[GGA-PBEsol] La2CoSiO6 (P4/mmm): volume = 11 Å³ per atom
[GGA-PBE] RuNi3Si4 (#6): formation energy = -0.5 eV per atom
[SevenNet-0 (machine-learned potential)] zabuyelite (Li2CO3), (001) in-plane biaxial strain of +2.4%: volume = 11 Å³ per atom [measured: unstrained Li2CO3 (C2/c): volume 9.73 Å³/atom (diffraction)]
[GGA-PBE] wurtzite CdSe (#186), (11-20) in-plane biaxial strain of +1.6%, no out-of-plane cell relaxation: calculated band gap = 0.4 eV [measured: unstrained CdSe (P63mc): band gap 1.7 eV (bulk)]
[GGA-PBEsol] Mo5Ge3 (#140): density of states within about 0.4 eV of the Fermi level = 0.683 states/eV per atom
[r²SCAN] stannite-type Cu2HgSnSe4, uniaxial strain ∥ [001]: +3%: volume = 25 Å³ per atom [measured: unstrained Cu2HgSnSe4 (I-42m): volume 24.25 Å³/atom (diffraction)]
[AM05] MnBi (#194), (11-20) in-plane biaxial strain of -1.5%: density of states within about 0.2 eV of the Fermi level = 0.538 states/eV per atom, mean Fermi velocity = 5.109 10⁵ m/s, spin polarisation near the Fermi level = 0.02 %, largest spin moment on one atom = 3.347 μB, energy relative to the unstrained cell = 3.408 meV/atom, mean in-plane stress, positive in tension = -1.713 GPa [measured: MnBi (P63/mmc): ordered moment 3.9 μB (for Mn, at 5 K, by neutron diffraction, on a single crystal)]
[GLLB-SC] Zr3Si3N8 (P-6): mean electron effective mass = 0.49 electron masses
[GGA-PBE] Mn3RhN (#221): volume = 11 Å³ per atom
[GGA-PBEsol] In2GaAlAs4 (#8): mean distance from the As site to its 4 nearest neighbours = 2.546 Å
[PW91] body-centered cubic Pd: density of states within about 0.2 eV of the Fermi level = 1.243 states/eV per atom, mean Fermi velocity = 4.915 10⁵ m/s
[r²SCAN] PdNi3 (Cmmm): density of states within about 0.2 eV of the Fermi level = 1.357 states/eV per atom, mean Fermi velocity = 2.672 10⁵ m/s, spin polarisation near the Fermi level = -79.67 %, largest spin moment on one atom = 0.859 μB
[LDA] Fe2HfTiO6 (R3), at 3 GPa: change in volume = -5.206 %
[GGA-PBE] Ti2ZrMoSi4 (Pm), -3% uniaxial strain along [001]: density of states within about 0.2 eV of the Fermi level = 0.601 states/eV per atom, energy relative to the unstrained cell = 7.275 meV/atom, uniaxial stress, positive in tension = -4.910 GPa
[GGA-PBEsol] NaCu7O4 (C2/m): shear modulus (Hill average) = 4.49 GPa, Young's modulus (Hill average) = 13.26 GPa, Poisson's ratio (Hill average) = 0.477, longitudinal speed of sound in a polycrystal = 4.334 km/s, transverse speed of sound in a polycrystal = 0.901 km/s
[PBE+U] AgCu2CrO4 (#15): largest spin moment on one atom = 1.970 μB
[MACE-MPA-0 (machine-learned potential)] In4SbAs3 (#215): volume = 31 Å³ per atom
[GGA-PBEsol] Mg2TiSnO6 (R3), -2.4% biaxial strain in the (10-10) plane: volume = 10 Å³ per atom
[GGA-PBE] GeSi3 (P-4m2) (remark: without LO-TO splitting): highest zone-center phonon frequency = 478 cm⁻¹ [measured: Si0.75Ge0.25 (diamond-type random alloy, Fd-3m): highest zone-centre phonon 502 cm⁻¹ (film, 300 K, Raman scattering)]
[PBEsol+SOC] TaMoC2 (#166), under 9 GPa: density of states within about 0.2 eV of the Fermi level = 0.442 states/eV per atom, mean Fermi velocity = 5.779 10⁵ m/s
[PET-OMat-S (machine-learned potential)] Fe2Co3Pt (#65), (100) in-plane biaxial strain of +0.8%: volume = 12 Å³ per atom
[GGA-PBEsol] Ag3Cu3Sn2 (#25), (001) in-plane biaxial strain of -1%: density of states within about 0.2 eV of the Fermi level = 0.270 states/eV per atom, mean in-plane stress, positive in tension = -1.151 GPa
[LDA] In3GaTe2Se2 (C2), +1.5% biaxial strain in the (010) plane: calculated band gap = 0.0 eV
[MACE-MPA-0 (machine-learned potential)] Lu2GaAlO6 (#146): shear modulus (Hill average) = 76.77 GPa, Young's modulus (Hill average) = 196.7 GPa, elastic constant C11 = 312.1 GPa, elastic constant C12 = 153.8 GPa, elastic constant C13 = 80.65 GPa, elastic constant C33 = 179.2 GPa
[GGA-PBE] In3GaO6 (#155): volume = 12 Å³ per atom
[HSE06] ZrI4 (#13), uniaxial strain ∥ [100]: -1.2%: calculated smallest direct gap = 2.606 eV
[GGA-PBE] Li2MnCoAs2 (#115), uniaxial strain ∥ [100]: +0.8% (remark: doubtful): density of states within about 0.2 eV of the Fermi level = 0.585 states/eV per atom, spin polarisation near the Fermi level = -10.63 %, largest spin moment on one atom = 2.377 μB, energy relative to the unstrained cell = 0.187 meV/atom, uniaxial stress, positive in tension = 0.821 GPa
[GGA-PBEsol] Ga2AlN3 (#156), (0001) in-plane biaxial strain of -1.5%: hole mass (harmonic mean over directions) = 0.603 m_e, energy relative to the unstrained cell = 7.192 meV/atom, mean in-plane stress, positive in tension = -6.958 GPa
[LDA] HNiS2 (#63), with the lattice vectors of HFeS2: calculated band gap = 0.0 eV
[GGA-PBE] SnSi5C6 (Cm), -3% biaxial strain in the (001) plane, other dimensions held: mean distance to the nearest neighbour = 1.871 Å, shortest distance from C to its first shell of neighbours = 1.829 Å, longest distance from C to its first shell of neighbours = 2.105 Å
[GGA-PBEsol] Cd3ZnTe4 (#8), (001) in-plane biaxial strain of -3%: mean electron effective mass = 0.07 electron masses
[rev-vdW-DF2] MoBiI (#187): density = 9.293 g/cm³, mean distance to the nearest neighbour = 2.851 Å, lattice constant a = 3.444 Å, lattice constant c = 15.02 Å, mean distance from the Bi site to its 3 nearest neighbours = 2.884 Å